GGA-PBE run on ScCu3In2O6 [C2/m], +1.6% biaxial strain in the (001) plane finished: calculated electronic band gap = 1.1 eV
rev-vdW-DF2 run on PtPF [P3m1], at 2 GPa finished: atomic volume = 15 Å³/atom
GGA-PBEsol run on Cr3Si [Pm-3n] finished: atomic volume = 11 Å³/atom [experimental value: volume = 11.81 Å³/atom (diffraction)]
PET-MAD-S 1.6 (machine-learned potential) run on LuAgAs4O12 [P-1] finished: lowest optical phonon frequency at Γ (imaginary shown as negative) = -141.4 cm-1
PET-OMAD-S (machine-learned potential) run on 211 MAX phase V2AlC, -2% biaxial strain in the (0001) plane finished: E(ε) − E(0) = 10.41 meV atom⁻¹, ⟨σ_∥⟩ (tension positive) = -7.412 GPa
optB88-vdW run on alpha-ZrSi finished: average DOS within approximately ±0.2 eV of the Fermi level = 0.269 states/eV per atom
GGA-PBEsol run on rock-salt SrO [Fm-3m], +1% uniaxial strain along [001] finished: ε(0) = 20 [experimental value: unstrained SrO (cubic, Fm-3m): static permittivity = 13.3]
PET-OMat-S (machine-learned potential) run on Fe3Pd [P-3m1] finished: atomic volume = 12 Å³/atom [experimental value: Fe3Pd (Pm-3m): volume = 13.91 Å³/atom (diffraction)]
SevenNet-l3i5 (machine-learned potential) run on ScBiO3 [R32] finished: atomic volume = 14 Å³/atom [experimental value: ScBiO3 (C2): volume = 13.73 Å³/atom (diffraction)]
HSE06@PBE run on ordered In0.25Al0.75N [Cm], +3% uniaxial strain along [010] finished: calculated lowest direct bandgap = 3.515 eV
rigid-ion Morse (force field) run on Li8SiGeO8 [Amm2], -1.6% uniaxial strain along [010] finished: E(ε) − E(0) = 0.905 meV atom⁻¹, uniaxial normal stress (compression negative) = -1.886 GPa
GGA-PBE run on PtNi3Pd2Si2 [Pm] finished: volumetric mass density = 10.26 g cm⁻³, mean nearest-neighbour (NN) spacing = 2.370 Å, unit-cell edge length a = 5.350 Å, b-axis length = 3.768 Å, unit-cell parameter c = 5.451 Å, β angle of the conventional unit cell = 109.5 degrees